Computed values

| Compound | Symmetry | Case | Theory | Remark | Result | lab value |
|---|---|---|---|---|---|---|
| TaSnS₃Te | P3m1 | - | LDA | - | calculated band gap 0.0 eV | - |
| CaTeO4 | P2/c | - | PET-OMat-S (machine-learned potential) | without LO-TO splitting | maximum zone-center phonon frequency (no LO-TO splitting) 758 cm-1 | - |
| Zr₂CO | R3̄m | -0.5% strain applied along the [0001] axis | r²SCAN | - | cell length a 3.285 Å; unit cell dimension c 16.21 Å; ρ_calc 6.920 g/cm³; mean nearest-neighbour (NN) spacing 2.299 Å; shortest bond length from C to its first coordination sphere 2.268 Å; maximum distance from C to its first-shell neighbors 2.268 Å | - |
| LiCa₂AgBr₆ | R3 | +3% strain applied along the [11̄00] axis | PBEsol | - | atomic volume 28 Å3/atom | - |
| Ra2MgF6 | I4/mmm | on the lattice of Ba2MgF6 | rSCAN | - | calculated band gap 7.6 eV | - |
| TiSe | P6̄m2 | - | HSE06 | - | atomic volume 17 Å3/atom | TiSe (P63/mmc): volume = 17.06 Å³/atom (diffraction) |
| Li₅BiF₈ | C2/m | - | r²SCAN | doubtful | m_e* 1.29 m₀ | - |
| Ta₂BeCo₃ | R3̄m | same cell size and shape as Ta₂BeNb₃ | PBEsol+SOC | - | mean density of states in a window of roughly ±0.2 eV centred on E_F 1.901 states/eV per atom; maximum atom-resolved spin moment 1.599 Bohr magnetons; maximum absolute m_orb over all atomic sites 0.149 Bohr magnetons | - |
| NiCuPb2 | P-3m1 | on the lattice of NiCuSb2 | HSE06 | - | calculated band gap 0.0 eV | - |
| ScB₄N₅ | I4̄m2 | same cell size and shape as AlB₄N₅ | SG4 | - | frequency of the lowest Γ-point optical mode (negative values denote imaginary frequencies) -103.6 cm-1 | - |
| ordered Ca₂NCl₀.₅I₀.₅ | P6̄m2 | -1% strain applied along the [112̄0] axis | PBEsol | - | frequency of the lowest Γ-point optical mode (negative values denote imaginary frequencies) 63.02 cm-1 | - |
| LaCuZnGa₂ | I4̄m2 | - | PBEsol | without LO-TO splitting | maximum zone-center phonon frequency (no LO-TO splitting) 215 cm-1 | - |
| Pd₄Au₄Ge | I4/mmm | - | HSE12s | - | mean density of states in a window of roughly ±0.2 eV centred on E_F 0.283 states/eV per atom; modulus of rigidity (Hill average) 23.03 GPa; modulus of elasticity (Hill average) 64.81 GPa; elastic stiffness c11 246.0 GPa; elastic stiffness c12 76.35 GPa; elastic stiffness c13 82.19 GPa | - |
| TlCoCl₃ | P6₃/mmc | - | r²SCAN | doubtful: the cells may be in different spin or electronic states, so their differences needn't come from the stated change | frequency of the lowest Γ-point optical mode (negative values denote imaginary frequencies) -209.7 cm-1 | - |
| Lu₂Mn₃NiSi₄ | C222 | - | r²SCAN | doubtful | frequency of the lowest Γ-point optical mode (negative values denote imaginary frequencies) 93.32 cm-1 | - |
| ordered Ga₀.₂Al₀.₈N | I4/m | under 16 GPa pressure | r²SCAN | - | calculated smallest direct gap 5.042 eV | - |